Experimentally, BiI (C2/m) has a band gap of 0.17 eV (roughly, a direct gap, at 80 K, by angle-resolved photoemission, on a single crystal). Calculations on α-BiI (C2/m) with optB88-vdW yield a theoretical Eg^dir of 0.635 eV. With PBEsol0, we obtain for Hf2Zr2TiO10 (R-3m) a theoretical Eg^dir of 4.448 eV.